DFT results

LaMnPS (P4/nmm)
functional: DFT-LDA
net moment: 0.38 μB/atom

Ti2CrN3 (C2/m), +4.5% shear strain between [010] and [001]
functional: vdW-DF-cx
net moment: 0.21 μB/atom

MnCo3 (R-3m, rhombohedral)
functional: GGA-PBEsol
net moment: 1.97 μB/atom
lab value: Co0.75Mn0.25 (alloy, Fm-3m): saturation moment per atom = 0.5 μB (magnetisation)

YBaCuFeO5 (P4mm, tetragonal)
functional: DFT-LDA
net moment: 0.44 μB/atom

MnFe2Ni9 (Cmmm), at 9 GPa
functional: GGA-PBEsol
net moment: 1.18 μB/atom

WTi3O8 (Cmmm, orthorhombic)
functional: GGA-PBEsol
net moment: 0.02 μB/atom

FeN (Fm-3m, cubic)
functional: GGA-PBE
remark: not the ground state; doubtful
net moment: 1.06 μB/atom

FePt2Co (P4/mmm, tetragonal)
functional: revTPSS
net moment: 1.41 μB/atom

CrMnTe2 (Pmma, orthorhombic), initial structure Pmc2_1
functional: DFT-LDA
net moment: 1.71 μB/atom

TiBr3, sheet, -1.5% biaxial strain in its plane
functional: HSE
net moment: 0.25 μB/atom

FeB (Pnma), -3% uniaxial strain along [100]
functional: GGA-PBE
net moment: 0.54 μB/atom
lab value: unstrained FeB (Pnma): saturation moment per atom = 0.56 μB (extrapolated to 0 K)

RuNi6Al (P4/mmm, tetragonal)
functional: LAK
net moment: 0.76 μB/atom

Eu2GaAl3 (R-3m, rhombohedral)
functional: SCAN
net moment: 2.37 μB/atom

L12 Fe3Ga (Pm-3m, cubic), -0.75% (001) biaxial strain
functional: GGA-PBEsol
net moment: 1.72 μB/atom

EuTiGe2 (Cmmm, orthorhombic)
functional: PBE+U
net moment: 1.77 μB/atom

CrS2 (P-3m1), -0.8% biaxial strain in the (0001) plane
functional: rev-vdW-DF2
net moment: 0.68 μB/atom

pyrochlore Y2Mo2O7
functional: GGA-PBEsol
net moment: 0.36 μB/atom

NaLuMn2O6 (Pmn21)
functional: PBE+U
net moment: 0.60 μB/atom

Fe2MnPd3Ni2 (Amm2)
functional: GGA-PBE
remark: not the ground state
net moment: 1.49 μB/atom

MnSe (P6_3/mmc, hexagonal), pressure: 8 GPa
functional: GGA-PBEsol
remark: not the ground state
net moment: 1.53 μB/atom

VBr3, two-dimensional crystal
functional: PBE+U
net moment: 0.50 μB/atom

H4FeNiO4 (P2/m, monoclinic)
functional: HSE
net moment: 0.60 μB/atom

Co2NF (R3m, rhombohedral)
functional: GGA-PBEsol
net moment: 0.47 μB/atom

LiAuReCl6 (R3, rhombohedral)
functional: r²SCAN
net moment: 0.33 μB/atom

L21 Ni2MnIn
functional: LDA (VWN)
net moment: 1.04 μB/atom
lab value: saturation moment per atom = 1.143 μB (low-temperature magnetization)

Mn5B3O9F (Cm, monoclinic)
functional: PBE+U
net moment: 0.28 μB/atom

L10 MnGa, +1% (001) biaxial strain
functional: LAK
net moment: 1.51 μB/atom

Ru2Co3Ni3 (P4mm, tetragonal)
functional: GGA-PBEsol
net moment: 0.61 μB/atom

KLiMn3O7 (Fmmm, orthorhombic)
functional: PBE+U
net moment: 0.75 μB/atom

HfVN2 (P4/mmm, tetragonal)
functional: HSEsol
net moment: 0.48 μB/atom

CdMnSSe (P3m1, trigonal), antiferromagnetic order between adjacent (10-11) planes
functional: GGA-PBE
net moment: 0.00 μB/atom

corundum V2O3 (R-3c, rhombohedral), uniaxially strained by +2.4% along [0001]
functional: GGA-PBEsol
net moment: 0.43 μB/atom